DFT results

| Compound | Space group | Case | Method | Remark | Result | measured |
|---|---|---|---|---|---|---|
| zinc blende mercury selenide | - | under biaxial strain of +1.2% in the (001) plane | PET-OMat-S (machine-learned potential) | without LO-TO splitting | highest optical phonon frequency at Γ 112 1/cm | unstrained HgSe (F-43m): highest zone-centre phonon 133 cm⁻¹ (90 K, Raman scattering) |
| zinc-blende MgSe | F-43m | - | vdW-DF-cx | - | B_0 45 GPa | MgSe (Fm-3m): bulk modulus 62.8 GPa (powder, energy-dispersive X-ray diffraction under pressure) |
| monoclinic ordered Mg0.5Zn0.5O | Cm, No. 8 | 50% unlike-species pairs, Cm ordering | rigid-ion Morse (force field) | - | relative energy taking the Cm atomic ordering with 56% unlike-species pairs as zero 0.294 meV/atom | - |
| hexagonal NbReS2Se2 | P-6m2, No. 187 | - | r²SCAN+D3(BJ) | - | heat of formation -0.68 eV atom⁻¹ | - |
| RhHgPb4 | I422 | +1.5% uniaxial strain along [100] | r²SCAN | - | calculated electronic band gap 0.00 eV | - |
| fcc silver | - | - | PBEsol | - | volume per atom 16.9 Å^3/atom | volume 16.87 Å³/atom (diffraction) |
| thenardite (sodium sulfate) | Fddd, No. 70 | - | PBE+D3 | doubtful | hole eff. mass (directional harmonic avg.) 4.137 m₀ | - |
| SnMgO2 | - | sheet | PBEsol | doubtful | IP 5.50 eV | - |
| rhombohedral ordered CuCl0.5I0.5 | R-3m, No. 166 | - | r²SCAN | doubtful: it includes the strain energy of another functional's geometry | heat of formation -0.21 eV atom⁻¹ | - |
| GdFeO3-type barium zirconium sulfide | - | under biaxial strain of -1.5% in the (010) plane | PBE0@PBE | - | calculated smallest direct gap 2.591 eV | unstrained BaZrS3 (Pnma): band gap 1.78 eV (powder, diffuse reflectance) |
| orthorhombic SnGe2SiO8 | Imm2, No. 44 | under biaxial strain of -1.5% in the (100) plane | PBEsol | - | unit-cell edge length a 6.310 Å; lattice constant b 6.275 Å; cell parameter along the c axis 5.767 Å; volumetric mass density 6.109 g/cm3; mean nearest-neighbour (NN) spacing 1.843 Å; min. Si–1NN distance 1.770 Å | - |
| hexagonal LaCu3Pt2 | P6/mmm, No. 191 | - | r²SCAN | - | unit-cell edge length a 5.245 Å; cell parameter along the c axis 4.244 Å; volumetric mass density 11.82 g/cm3; mean nearest-neighbour (NN) spacing 2.677 Å; min. Pt–1NN distance 2.607 Å; first-shell Pt bond distance (max.) 2.607 Å | - |